{"compound": "MnSe₄Zn₃", "space_group": "P4̄2m", "method": "DFT (PBEsol)", "Debye temperature from elastic constants [K]": 250.9}
{"compound": "Sm3CoSn", "space_group": "Pm-3m", "method": "DFT (PBEsol)", "remark": "doubtful", "volumetric mass density [g cm⁻³]": 7.853, "average nearest-neighbor distance ⟨dNN⟩ [Å]": 2.763, "lattice parameter along the a axis [Å]": 5.104, "mean distance d_avg of the 2 nearest atoms from the Sm site [Å]": 2.552}
{"compound": "AlPSeZn", "space_group": "R3m", "system": "under biaxial strain of +2.4% in the (0001) plane, other dimensions fixed", "method": "DFT-LDA", "computed energy band gap [eV]": 1.59}
{"compound": "Au₂MgO₄", "space_group": "I4₁/a", "method": "PET-OMat-S (machine-learned potential)", "volume [A^3/atom]": 12.3}
{"compound": "Hf₂SSb", "space_group": "R3m", "method": "DFT (r2SCAN)", "volumetric mass density [g cm⁻³]": 10.53, "average nearest-neighbor distance ⟨dNN⟩ [Å]": 2.634, "lattice parameter along the a axis [Å]": 3.737, "unit-cell edge length c [Å]": 19.98, "mean distance d_avg of the 3 nearest atoms from the Hf site [Å]": 2.545}
{"compound": "Pt₂Se₅TeTi", "space_group": "Cm", "system": "at a pressure of 6 GPa", "method": "BEEF-vdW", "volume [A^3/atom]": 21.5}
{"compound": "Br₆GeK₂Sn", "space_group": "R3", "method": "MACE-MPA-0+D3(BJ) (machine-learned potential)", "frequency of the lowest Γ-point optical mode (negative values denote imaginary frequencies) [cm^-1]": 25.08}
{"compound": "CdHgSTe", "space_group": "Cm", "method": "DFT (r2SCAN)", "frequency of the lowest Γ-point optical mode (negative values denote imaginary frequencies) [cm^-1]": 18.72}
{"compound": "MoO3-II", "space_group": "P21/m", "system": "+4.5% biaxial strain in the (001) plane, other dimensions held", "observed": "MoO3 (orthorhombic alpha-MoO3, Pnma): smallest direct gap 3.2 eV (nanostructure, diffuse reflectance spectroscopy)", "method": "DFT-LDA", "computed smallest valence-to-conduction band gap at the same k-point [eV]": 3.061}
{"compound": "GaAlSe3", "space_group": "Cmc21", "method": "r²SCAN+D3(BJ)", "electron effective mass [mₑ]": 0.39}
{"compound": "GeSe₄Sn₃", "space_group": "Pm", "system": "under uniaxial strain of -2.25% in the [010] direction", "method": "DFT-LDA", "frequency of the lowest Γ-point optical mode (negative values denote imaginary frequencies) [cm^-1]": 35.17}
{"compound": "NiTa₇", "space_group": "P4/mmm", "method": "SOGGA", "volume [A^3/atom]": 16.7}
{"compound": "AlCuIrNi", "space_group": "F4̄3m", "method": "DFT (PBEsol)", "frequency of the lowest Γ-point optical mode (negative values denote imaginary frequencies) [cm^-1]": 169.6, "electron-phonon coupling parameter": 0.141, "electron mean free path at 300 K [nm]": 17.51}
{"compound": "Co₂Ge₂Si", "space_group": "P3̄m1", "method": "DFT (PBEsol)", "elastic constant C33 [GPa]": 249.4, "elastic constant C44 [GPa]": 67.57, "Hill-averaged Poisson ratio": 0.354, "polycrystalline P-wave velocity [km s⁻¹]": 5.622, "transverse elastic wave velocity in the polycrystal [km s⁻¹]": 2.675, "Debye temperature from elastic constants [K]": 382.6}
{"compound": "Ag₂ScSr", "space_group": "P4/mmm", "method": "HSEsol", "computed energy band gap [eV]": 0.00}
{"compound": "Ti2FeIr2PtAl2", "space_group": "P-4m2", "method": "hybrid DFT (HSE06)", "volume [A^3/atom]": 13.9}